Computed values

GGA-PBE predicts that wurtzite gallium antimonide (space group P6$_3$mc) (uniaxial strain ∥ [0001]: -0.5%) (remark: without LO-TO splitting) has a highest optical phonon frequency at Γ of 214 cm^-1. In the lab, unstrained GaSb (zinc blende, F-43m) shows a highest zone-centre phonon of 225.6 cm⁻¹ (Raman scattering). GGA-PBEsol gives YScInN$_3$ (space group P3m1) (strained +3.6% in shear between [11$\bar{2}$0] and [0001]) (remark: doubtful) a direction-averaged hole mass m$_h$ (harmonic mean) of 0.507 m0. GGA-PBEsol gives InAlO3 (space group R-3c) a mean atomic volume of 10.0 Å3/atom. GW (G0W0@LDA) gives gallium(III) nitride (GaN) a calculated E$_g$^dir of 2.934 eV. In the lab, GaN (P63mc) shows a band gap of 3.4 eV (bulk).